First-principles data

In the lab, Ba4NaSb3O12 (Im-3m) shows a volume of 14.18 Å³/atom (298 K, diffraction). We ran PBEsol on cubic Ba4NaSb3O12 (Im-3m, no. 229) and found that its cell volume per atom is 14 A^3/atom.
In the lab, Ir2Ho (Fd-3m) shows a volume of 17.60 Å³/atom (diffraction). We ran vdW-DF3-opt2 on C15 Ir2Ho and found that its cell volume per atom is 18 A^3/atom.
Experiment gives In2Au (Fm-3m) a volume of 22.91 Å³/atom (diffraction). When fluorite-type In2Au is calculated with PBEsol, the cell volume per atom is 23 A^3/atom.
Measurements on GaVMn2 (Fm-3m) find a volume of 14.15 Å³/atom (diffraction). We ran optB88-vdW on Heusler GaVMn2 (Fm-3m, no. 225) and found that its cell volume per atom is 12 A^3/atom.
In experiments on GaAgTe2 (I-42d), the volume is 29.51 Å³/atom (diffraction). We ran AM05 on tetragonal GaAgTe2 (I-42d, no. 122) and found that its cell volume per atom is 30 A^3/atom.
As measured, Mo5Si3 (I4/mcm) has a volume of 14.17 Å³/atom (diffraction). When tetragonal Mo5Si3 (I4/mcm, no. 140) is calculated with vdW-DF3-opt2, the cell volume per atom is 14 A^3/atom.
In the lab, Mg3SrSiN4 (I41/a) shows a volume of 12.40 Å³/atom (293 K, diffraction). We ran HSEsol on tetragonal Mg3SrSiN4 (I41/a, no. 88) and found that its cell volume per atom is 12 A^3/atom.
Measurements on Sb2O3 (Fd-3m) find a volume of 17.10 Å³/atom (diffraction). When cubic Sb2O3 is calculated with LAK, the cell volume per atom is 19 A^3/atom.
In the lab, TiBaO3 (Pm-3m) shows a volume of 13.61 Å³/atom (diffraction). We ran r2SCAN+D3 on cubic perovskite TiBaO3 and found that its cell volume per atom is 13 A^3/atom.
Measurements on MnCsBr3 (P63/mmc) find a volume of 32.76 Å³/atom (diffraction). When hexagonal MnCsBr3 (P63/mmc, no. 194) is calculated with PBE+D3, the cell volume per atom is 32 A^3/atom.
Measurements on Ni3La4O10 (Cmce) find a volume of 12.16 Å³/atom (diffraction). We ran revPBE on orthorhombic Ni3La4O10 (Cmce, no. 64) and found that its cell volume per atom is 13 A^3/atom.
We ran rVV10 on K2Sn2S5 (C2/c) and found that its cell volume per atom is 27 A^3/atom.
Experimentally, Re2O7 (P212121) has a volume of 14.38 Å³/atom (diffraction). We ran rev-vdW-DF2 on orthorhombic Re2O7 (P212121, no. 19) and found that its cell volume per atom is 15 A^3/atom.
Experiment gives CuHf2 (I4/mmm) a volume of 18.64 Å³/atom (diffraction). We ran AM05 on MoSi2-type CuHf2 (I4/mmm, no. 139) and found that its cell volume per atom is 18 A^3/atom.
When anti-NiAs-type CrH is calculated with LDA, the cell volume per atom is 6 A^3/atom.
When orthorhombic Mo2C is calculated with revPBE+D3, the cell volume per atom is 12 A^3/atom.
When PtCaO3 (Cmcm) is measured, the volume is 11.40 Å³/atom (diffraction). When post-perovskite PtCaO3 is calculated with HSE06, the cell volume per atom is 11 A^3/atom.
In the lab, Cr2K3P3S12 (P21/c) shows a volume of 26.15 Å³/atom (diffraction). We ran AM05 on monoclinic Cr2K3P3S12 (P21/c, no. 14) (remark: it relaxed far from the starting structure) and found that its cell volume per atom is 29 A^3/atom.
As measured, CaGeO3 (Pnma) has a volume of 10.32 Å³/atom (diffraction). We ran RPBE on CaGeO3 perovskite (Pnma, no. 62) and found that its cell volume per atom is 11 A^3/atom.
In the lab, SnCaSiO5 (C2/c) shows a volume of 12.17 Å³/atom (diffraction). When malayaite (SnCaSiO5) is calculated with revPBE, the cell volume per atom is 13 A^3/atom.
When chalcopyrite SnCdP2 is calculated with r2SCAN0, the cell volume per atom is 25 A^3/atom.
When infinite-layer NiLaO2 is calculated with r2SCANh, the cell volume per atom is 13 A^3/atom.
When Ta2NiO6 (P42/mnm) is measured, the volume is 11.33 Å³/atom (diffraction). When trirutile Ta2NiO6 is calculated with r²SCAN, the cell volume per atom is 11 A^3/atom.
We ran PBE+D3 on monoclinic CrP4 (C2/c, no. 15) and found that its cell volume per atom is 14 A^3/atom.
As measured, SrBi2Nb2O9 (Cmc21) has a volume of 13.53 Å³/atom (diffraction). We ran LAK on SrBi2Nb2O9 (Cmc21) and found that its cell volume per atom is 14 A^3/atom.
When orthorhombic CdHgSBr (Cmmm, no. 65) is calculated with revTPSS, the cell volume per atom is 27 A^3/atom.
In the lab, LiI (Fm-3m) shows a volume of 27.00 Å³/atom (diffraction). We ran PBE+D3 on LiI (Fm-3m) and found that its cell volume per atom is 25 A^3/atom.
Experimentally, CaBr2 (Pnnm) has a volume of 32.74 Å³/atom (diffraction). When orthorhombic CaBr2 is calculated with revPBE, the cell volume per atom is 36 A^3/atom.
As measured, Pb2VO8Se2Cl (P21) has a volume of 15.75 Å³/atom (293 K, diffraction). When monoclinic Pb2VO8Se2Cl (P21, no. 4) is calculated with LAK, the cell volume per atom is 16 A^3/atom.
We ran r2SCAN+D4 on cubic vacancy-ordered double perovskite Rb2TeI6 and found that its cell volume per atom is 44 A^3/atom.
Measurements on InCuS2 (I-42d) find a volume of 21.04 Å³/atom (diffraction). When roquesite (InCuS2) is calculated with PBE, the cell volume per atom is 22 A^3/atom.
When Cu2O5S (C2/m) is measured, the volume is 11.94 Å³/atom (diffraction). When dolerophanite (Cu2O5S) is calculated with HSE06+D3, the cell volume per atom is 12 A^3/atom.